DFT (r2SCAN) run on Ge₃TiY [#194] finished: R(450 nm) = 54 %, R(550 nm) = 50 %, R(633 nm) = 49 %, R(650 nm) = 50 %
DFT (r2SCAN) run on CrFe [#67] finished: magnetic moment = 0.00 μ_B/atom [measured: Fe0.5Cr0.5 (alloy, Im-3m): saturation moment per atom = 0.93 μB (saturation magnetisation at 0 K)]
DFT (r2SCAN) run on Ir₂LaMg₃PdY₂ [#38] finished: unscreened plasma energy of the conduction electrons = 2.98 eV, lowest principal unscreened plasma frequency = 2.57 eV, lowest bulk plasmon energy = 12.14 eV, LSPR quality factor −ε′/ε″ (λ = 633 nm) = 0.19, solar absorptance αs (opaque) = 39 %, visible light transmittance of a 10 nm film = 25 %
r2SCAN shifted to the HSE06 gap run on AsBa₂O₆Sc [#225] finished: refractive index extrapolated to infinite wavelength = 2.02, clamped-ion dielectric permittivity ε(∞) = 4.06, n(589 nm) = 2.05, Abbe number = 42, photon energy at which the direct absorption coefficient reaches 1 μm⁻¹ = 5.51 eV, calculated absorption edge offset above Eg = 0.87 eV
DFT (r2SCAN) run on Au₈Cu₂Ge [#71] finished: average QTAIM atomic volume of Cu = 10.9 Å³, average QTAIM atomic volume of Au = 18.7 Å³, average QTAIM atomic volume of Ge = 14.1 Å³
r2SCAN+rVV10 run on Bi₃La₆SbTe₂ [#12] finished: heat of formation = -1.55 eV/atom
DFT (r2SCAN) run on lithium zinc phosphate [#33] finished: shear elastic modulus = 31.2 GPa, Young's modulus E = 79.6 GPa, lateral contraction ratio ν = 0.27, calculated density = 3.37 g/cm³, incompressibility K = 58.5 GPa, Ranganathan–Ostoja-Starzewski anisotropy index = 0.24
DFT (r2SCAN) run on Fe₃Sn₂Ti₂ [#160] finished: total DOS at the Fermi energy calculated with SOC = 0.70 per eV per atom